Calculated properties

hcp Ta in P6_3/mmc, #194 by PBEsol -> cell volume per atom 18 Å³/atom [experimental value: Ta (P-421m): volume = 18.41 Å³/atom (diffraction)]
GaAlNSb in Pmm2 by PBEsol -> cell volume per atom 18 Å³/atom
Sn3SiC2 in P3m1, +2.4% biaxial strain in the (0001) plane by r²SCAN+rVV10 -> cell volume per atom 20 Å³/atom
tetragonal AlFeLa2O6 in P4/mmm, #123, pressurized to 20 GPa by PBE -> cell volume per atom 10 Å³/atom
tetragonal InY3N4 in I4/mmm, #139 by PET-OMat-S (machine-learned potential) -> cell volume per atom 14 Å³/atom
GaAlP2 in Cm by MACE-MPA-0+D3(BJ) (machine-learned potential) -> cell volume per atom 20 Å³/atom
CaZrO3 in Cm by vdW-DF2 -> cell volume per atom 14 Å³/atom [experimental value: CaZrO3 (Pm-3m): volume = 12.99 Å³/atom (diffraction)]
trigonal Cd2PbSSe2 in P-3m1, #164, biaxially strained by +1.2% in the (0001) plane by PET-MAD-S 1.6 (machine-learned potential) -> cell volume per atom 24 Å³/atom
TaNbO5 in P21/m, -3.6% uniaxial strain along [010] by PBEsol -> cell volume per atom 14 Å³/atom
tetragonal NiCu2K3F9 in P4/mmm, #123 by PBE+U -> cell volume per atom 14 Å³/atom
monoclinic In5AlAs6 in Cm, #8 by PBEsol -> cell volume per atom 27 Å³/atom
HfSn2GeO8 in Cmm2, -3% uniaxial strain along [100] by MACE-MPA-0 (machine-learned potential) -> cell volume per atom 12 Å³/atom
tetragonal W4VSi10 in I4/mmm, #139, pressurized to 2 GPa by PET-OMat-S (machine-learned potential) -> cell volume per atom 13 Å³/atom
tetragonal Ta2LaNaO6 in P4/mmm, #123, biaxially strained by -2% in the (110) plane by PBEsol -> cell volume per atom 13 Å³/atom
rhombohedral ordered ZnGe0.5Sn0.5O3 in R3, #146 by PBEsol -> cell volume per atom 11 Å³/atom
rhombohedral Sb in R-3m, +1% uniaxial strain along [11-20] by PBE -> cell volume per atom 33 Å³/atom [experimental value: unstrained Sb (R-3m): volume = 29.99 Å³/atom (78 K, diffraction)]
rhombohedral AsRuO3 in R3m, #160, biaxially strained by -1.6% in the (0001) plane by PBEsol -> cell volume per atom 13 Å³/atom
orthorhombic AlGaPbTe4 in I222, #23 by LDA -> cell volume per atom 30 Å³/atom
rock-salt CuBr by optB88-vdW -> cell volume per atom 20 Å³/atom [experimental value: CuBr (F-43m): volume = 23.09 Å³/atom (diffraction)]
tetragonal Nb2EuO6 in P4/mmm, #123, under uniaxial strain of -2% in the [001] direction by SevenNet-0 (machine-learned potential) -> cell volume per atom 14 Å³/atom
cubic HfO2 in Fm-3m by PBEsol -> cell volume per atom 11 Å³/atom [experimental value: volume = 11.15 Å³/atom (diffraction)]
monoclinic AlGa3In2N6 in Cm, #8, biaxially strained by -3% in the (001) plane by SevenNet-l3i5 (machine-learned potential) -> cell volume per atom 12 Å³/atom
MnP-type WP in Pnma, #62, under uniaxial strain of +0.5% in the [100] direction by PET-MAD-S 1.6 (machine-learned potential) -> cell volume per atom 15 Å³/atom [experimental value: unstrained WP (Pnma): volume = 14.39 Å³/atom (diffraction)]
zinc-blende ZnS in F-43m, #216 by PET-MAD-S 1.6 (machine-learned potential) -> cell volume per atom 20 Å³/atom [experimental value: volume = 19.84 Å³/atom (diffraction)]